Simulation summary

At the DFT (PBEsol) level, the (100) facet of ordered W0.5Mo0.5Si2 [Cmmm] (t_film = 11.2 Å) (remark: doubtful: it includes the strain energy of another functional's geometry) shows a surface energy σ of 2.50 J/m^2.

According to hybrid DFT (HSE06), the (001) surface of Si [C2/m] (4.7 Å film, hydrogen-capped) has an electron affinity χ of 3.08 eV.

At the DFT (PBEsol) level, fcc Ag shows an atomic volume of 16.6 Å^3/atom. Measurements on it find a volume of 16.87 Å³/atom (diffraction).

At the DFT (PBEsol) level, the (0001) surface of Ga [R-3m] (18.4 Å film) shows an electron work function of 4.50 eV. When Ga (Cmce) is measured, the work function is 4.12 eV (photoelectric).

According to MACE-MPA-0+D3(BJ) (machine-learned potential), a 2D form of SnSSe [P-3m1] (1L nanosheet) has an energy of cleavage of 0.38 J/m^2.

At the MACE-MPA-0 (machine-learned potential) level, the (11-20) surface of TaNbCN [R3m] (6.3 Å film) shows a surface energy σ of 2.28 J/m^2.

At the vdW-DF level, Mg9Zn2CdO12 [C2/m] shows a direction-averaged hole mass m_h (harmonic mean) of 1.127 m_0.

According to DFT-LDA, the (010) facet of sinoite (Si2N2O) (t_film = 8.2 Å) has an average nearest-neighbor distance ⟨d_NN⟩ of 1.641 Å, a film thickness measured between the outermost atomic centers of 6.916 Å and a minimum nearest-neighbour distance of 1.603 Å.

At the DFT (PBEsol) level, the neutral point defect v_C (next to 4 W) in WSiC2 [P3m1] (32-atom host supercell) shows an electronic density of states near the Fermi level (within about 0.4 eV) of 0.299 states/eV per atom.

According to DFT (r2SCAN), Ni substituting for Si (8-fold site) in Ca5Si3 [Fmmm] (1 in 12) has an electronic density of states near the Fermi level (within about 0.4 eV) of 0.414 states/eV per atom.

According to optB86b-vdW+U, the point defect Pb_Al in 2H-AlP (1/18 substitution) (remark: doubtful) has a net magnetic moment of the simulation cell (spin only) of 0.004 Bohr magnetons and a highest spin moment of any atom of 0.000 Bohr magnetons.

According to DFT (PBEsol), MgCd2Te3 [Imm2] has a calculated smallest valence-to-conduction band gap at the same k-point of 1.195 eV.